Calculated properties

Within AM05, Pb2HfTiO6 (space group P4mm) (+0.75% biaxial strain in the (100) plane) is found to have a hole mass (harmonic mean over directions) of 0.562 m_e.
HfGeSi2O8 (space group Pmmm) was studied in PW91, where its theoretical band gap equals 1.8 eV.
GeInSbSe4 (space group I-4m2) (on the lattice of GeBiSbSe4) was studied in DFT (LDA) (remark: doubtful), where its density of states within about 0.2 eV of the Fermi level equals 0.189 states/eV per atom.
Within DFT-PBEsol, ordered Hf0.5Ti0.5Ge0.5Si1.5 (space group C2) is found to have a density of states within about 0.2 eV of the Fermi level of 0.345 states/eV per atom.
Experimentally, unstrained SrTiO3 (cubic, Pm-3m) has a refractive index of 2.409 (at 589 nm, synthetic). Experimentally, unstrained SrTiO3 (perovskite, Pm-3m) has an electronic permittivity of 5.2. cubic perovskite SrTiO3 (+1.2% uniaxial strain along [110]) was studied in DFT-PBEsol, where its lowest optical phonon at the zone centre (negative if imaginary) equals -109.8 cm⁻¹, its mean electronic relative permittivity equals 6.372 and its long-wavelength refractive index (mean over directions) equals 2.524.
Within DFT-PBE, Pd2GeSi (space group Pmc21) (remark: doubtful: it includes the strain energy of another functional's geometry) is found to have a formation energy of -0.5 eV/atom.
Measurements on unstrained LaPd2Sb2 (P4/nmm) find a band gap of 0 eV (a metal, no gap). LaPd2Sb2 (space group P4/nmm) (+1% biaxial strain in the (100) plane, other dimensions held) was studied in optB88-vdW, where its theoretical band gap equals 0.0 eV.
TiIn3O6 (space group R3) was studied in SevenNet-l3i5 (machine-learned potential), where its volume equals 13 Å³/atom.
Within rVV10, Hf3RuN4 (space group R-3m) is found to have a density of states within about 0.2 eV of the Fermi level of 0.236 states/eV per atom.
Within PET-MAD-S 1.6 (machine-learned potential), a 2D sheet of MgP2SnS6 (-1.6% biaxial strain in its plane) is found to have an energy relative to the unstrained cell of 3.934 meV/atom and a mean in-plane stress, positive in tension of -1.140 N/m.
Within DFT-PBEsol, ordered PdGe0.25Si0.75 (space group Pm) is found to have a density of 8.141 g/cm³, a mean distance to the nearest neighbour of 2.438 Å, a lattice constant a of 5.589 Å, a lattice constant b of 3.479 Å, a lattice constant c of 6.111 Å and a β of the conventional cell of 90.05 °.
When NiO (Fm-3m) is measured, the C44 is 110 GPa (298 K, experiment quoted from du Plessis et al. 1971), the Poisson's ratio is 0.28 (single crystal, 298 K), the longitudinal speed of sound is 6.6 km/s (293 K), the transverse speed of sound is 3.65 km/s (298 K) and the Debye temperature is 579 K (298 K, from elastic constants, sound velocities). NiO (space group Fm-3m) was studied in DFT-PBE (remark: doubtful), where its elastic constant C44 equals 41.84 GPa, its Poisson's ratio (Hill average) equals 0.390, its longitudinal speed of sound in a polycrystal equals 6.322 km/s, its transverse speed of sound in a polycrystal equals 2.690 km/s and its elastic Debye temperature equals 435.2 K.
GdPrReB2 (space group Pnma) was studied in PBE+U, where its formation energy equals -0.1 eV/atom.
As measured, unstrained Sb2Se3 (Pnma) has a volume of 27.09 Å³/atom (diffraction). Sb2Se3 (space group Pnma) (-2% biaxial strain in the (100) plane) was studied in DFT (LDA), where its volume equals 26 Å³/atom.
Experiment gives KO4I (I41/a) a volume of 17.49 Å³/atom (diffraction). Within MACE-MPA-0 (machine-learned potential), KO4I (space group I41/a) is found to have a volume of 19 Å³/atom.
Within PET-OMAD-S+D3(BJ) (machine-learned potential), Mg3SeTe2 (space group P3m1) is found to have a bulk modulus of 40 GPa.
In the lab, GaP (wurtzite, P63mc) shows a band gap of 2.13 eV (nanostructure, 4 K). Within PBE0@PBE, wurtzite GaP (space group P63mc) (+1.2% uniaxial strain along [11-20]) is found to have a theoretical band gap of 2.6 eV.
Experimentally, SiC (3C, F-43m) has a Debye temperature of 1200 K. Experimentally, SiC (phase not stated) has a longitudinal speed of sound of 12.2 km/s (ceramic, average over several tests, plate impact tests) and a transverse speed of sound of 7.57 km/s (typical polycrystalline ceramic, density 3.16 g/cm3). Within DFT-PBE, rock-salt SiC (space group Fm-3m) is found to have a longitudinal speed of sound in a polycrystal of 11.33 km/s, a transverse speed of sound in a polycrystal of 7.060 km/s and an elastic Debye temperature of 1140 K.
ordered Sn0.2Si0.8 (space group C2/m) was studied in GFN1-xTB (tight binding), where its volume equals 24 Å³/atom.
Sn (space group Imma) was studied in LAK, where its density of states within about 0.4 eV of the Fermi level equals 0.454 states/eV per atom.
ordered Ge0.5Si2Sn0.5C2 (space group P3m1) (-2% biaxial strain in the (10-10) plane) was studied in MACE-MPA-0 (machine-learned potential), where its energy relative to the unstrained cell equals 8.006 meV/atom and its mean in-plane stress, positive in tension equals -4.936 GPa.
PbMgSeTe (space group R3m) was studied in DFT-r2SCAN (remark: without LO-TO splitting), where its highest zone-center phonon equals 201 cm-1.
Within HSE06@PBE, a sheet of In2TaNbP4Cl4 is found to have a theoretical smallest direct gap of 0.740 eV.
Experimentally, Al (Fm-3m) has a volume of 16.41 Å³/atom (diffraction). Within DFT (LDA), alpha-Al is found to have a volume of 16 Å³/atom.